compound; symmetry; system; method; remark; result; measured
CsAuMgTe2; Cmme, No. 67; -; HSE; -; computed smallest valence-to-conduction band gap at the same k-point 3.184 eV; -
lanthanum yttrium oxide; P3m1, No. 156; -; SCAN; -; computed smallest valence-to-conduction band gap at the same k-point 4.866 eV; -
Cu2SnS2Te; Imm2; at 12 GPa; r2SCANh; -; computed smallest valence-to-conduction band gap at the same k-point 1.239 eV; -
Li2ScO6Cl; R-3, No. 148; -; evGW0@r2SCAN; -; computed smallest valence-to-conduction band gap at the same k-point 5.028 eV; -
Ca2SnSiAs4; I-4; -; r2SCAN+SOC; -; computed smallest valence-to-conduction band gap at the same k-point 1.575 eV; -
rubidium hexachloroplumbate; P-3m1, No. 164; -; mBEEF; -; computed smallest valence-to-conduction band gap at the same k-point 1.672 eV; -
Sr2TeBr2; R-3m, No. 166; under uniaxial strain of +1.5% in the [0001] direction; DD-RSH-CAM; -; computed smallest valence-to-conduction band gap at the same k-point 5.113 eV; -
Ca4BiTeSBr; I-4m2, No. 119; -; GGA-PBEsol; -; computed smallest valence-to-conduction band gap at the same k-point 1.013 eV; -
pyrargyrite (silver thioantimonite); -; -; LAK; -; computed smallest valence-to-conduction band gap at the same k-point 2.219 eV; -
lithium peroxide; C2/m, No. 12; under uniaxial strain of -3.6% in the [010] direction; HSE; -; computed smallest valence-to-conduction band gap at the same k-point 4.998 eV; unstrained LiO (P63/mmc): optical gap 3.0 eV (powder, 295 K, UV/Vis diffuse reflectance)
ZnSe; P3m1; -; r2SCAN+D3(BJ); -; computed smallest valence-to-conduction band gap at the same k-point 1.891 eV; ZnSe (F-43m): band gap 2.7 eV (p-type)
ordered Cd0.75Zn0.25Se; Amm2, No. 38; under +2.4% shear between [010] and [100]; GLLB-SC; -; computed smallest valence-to-conduction band gap at the same k-point 1.375 eV; -
K3In2I5; C2/m; -; HSE; -; computed smallest valence-to-conduction band gap at the same k-point 3.166 eV; -
CsNa2As; R-3m, No. 166; -; HSE; -; computed smallest valence-to-conduction band gap at the same k-point 0.640 eV; -
α-mercuric sulfide; -; under uniaxial strain of -0.75% in the [0001] direction; HSE06+D3(BJ); -; computed smallest valence-to-conduction band gap at the same k-point 2.322 eV; unstrained HgS (hexagonal, P3121): band gap 2.0 eV (300 K)
LuLi2GaS4; I-4, No. 82; -; HSE; -; computed smallest valence-to-conduction band gap at the same k-point 4.357 eV; -
ordered Mg0.5Cd0.5Te; P-4m2, No. 115; (001) in-plane biaxial strain of +1.2%; GW (G0W0 from r2SCAN); -; computed smallest valence-to-conduction band gap at the same k-point 2.623 eV; -
Fr2NbSeI5; I4mm, No. 107; keeping the Fr2NbSeBr5 lattice; HSE; -; computed smallest valence-to-conduction band gap at the same k-point 1.326 eV; -
NaAuC2; P4/mmm; -; HSE; -; computed smallest valence-to-conduction band gap at the same k-point 2.245 eV; -
Cs3Br2Cl; Cmcm, No. 63; -; DD-r2SCANH; -; computed smallest valence-to-conduction band gap at the same k-point 7.502 eV; -
SnTiO3; R-3m, No. 166; keeping the ZnTiO3 lattice; GLLB-SC; doubtful: a control may not isolate what it is meant to, or may not be quite as described; computed smallest valence-to-conduction band gap at the same k-point 1.227 eV; -
CuCdGaS3; Cm, No. 8; +3% (001) biaxial strain, out-of-plane dimension fixed; HSE; -; "computed smallest valence-to-conduction band gap at the same k-point 1.237 eV; E_strained − E_unstrained 16.98 meV per atom; average of the two in-plane principal stresses (tension taken as positive) 4.037 GPa"; -
double perovskite MgLa2GeO6; -; under uniaxial strain of +3% in the [11-20] direction; r2SCAN+D3(BJ); -; computed smallest valence-to-conduction band gap at the same k-point 4.564 eV; -
Na2ScInI4Br2; P-1, No. 2; -; GGA-PBEsol; -; computed smallest valence-to-conduction band gap at the same k-point 1.723 eV; -